Q: What does LDA give for triclinic Ag₂GeP₆Si₂Sn (space group P1, No. 1) (P1 atomic arrangement with 50% mixed pairs)?
A: The computed electronic band gap is 0.00 eV.

Task: estimate the DD-r2SCANH result for tetragonal CH₄N₂Se (space group P4̄2₁m, No. 113).
Answer: computed electronic band gap 6.32 eV

Q: What does HSE12 give for In5GaP3Sb3 (space group P3m1)?
A: The computed electronic band gap is 0.00 eV.

Q: What does HSE06 give for trigonal Pb₅S₅SnTe (space group P3m1, No. 156) ((0001) plane strained biaxially by -1%)?
A: The computed electronic band gap is 0.28 eV.

Q: What does r2SCAN0 give for hexagonal CsPbSb (space group P6₃mc, No. 186) (remark: doubtful: the step to a band edge, which was taken from another method's bands, may not hold here)?
A: The computed electronic band gap is 1.09 eV.

Task: estimate the r2SCANh result for rhombohedral MgPb₃Se₄ (space group R3̄m, No. 166).
Answer: computed electronic band gap 0.96 eV

Task: estimate the PBEsol result for orthorhombic Cu₃O₄Sr (space group Cmmm, No. 65).
Answer: computed electronic band gap 0.00 eV

Task: estimate the r2SCAN result for tetragonal Au₂Ti (space group I4/mmm, No. 139) ((110) in-plane biaxial strain of +1.5%, no out-of-plane cell relaxation).
Answer: computed electronic band gap 0.00 eV

Measurements on AgCNS (C2/c) find a band gap of 3.4 eV (powder, nanostructure, diffuse reflectance).
Task: estimate the LC-ωPBE result for monoclinic AgCNS ((100) plane strained biaxially by -1.5%).
Answer: computed electronic band gap 8.49 eV

Q: What does evGW@r2SCAN give for SrCu2TiS4 (space group I222) (at 3 GPa)?
A: The computed electronic band gap is 1.19 eV.

Task: estimate the HSE06 result for cubic BaF₆Sn (space group Fm3̄m, No. 225) ((111) in-plane biaxial strain of +1.6%, no out-of-plane cell relaxation).
Answer: computed electronic band gap 8.00 eV

Q: What does HSE06 give for tetragonal CsCu₂F₆Rb (space group I422, No. 97) (at a pressure of 2 GPa)?
A: The computed electronic band gap is 0.00 eV.

In the lab, unstrained AgInS2 (chalcopyrite, I-42d) shows a band gap of 1.87 eV (300 K).
Task: estimate the PBEsol result for chalcopyrite AgInS₂ (space group I4̄2d, No. 122) ((001) plane strained biaxially by +2.25%).
Answer: computed electronic band gap 0.22 eV

Task: estimate the r2SCAN+D3(BJ) result for rhombohedral In₂O₄Sr₃Te₂ (space group R3̄m, No. 166).
Answer: computed electronic band gap 0.00 eV

Task: estimate the TM result for Li3BiO4 (space group I4/mmm).
Answer: computed electronic band gap 1.21 eV

Task: estimate the HSE06 result for tetragonal Au₃SbY₄ (space group I4/mmm, No. 139) (in the Ca₄Au₃Sb lattice).
Answer: computed electronic band gap 0.00 eV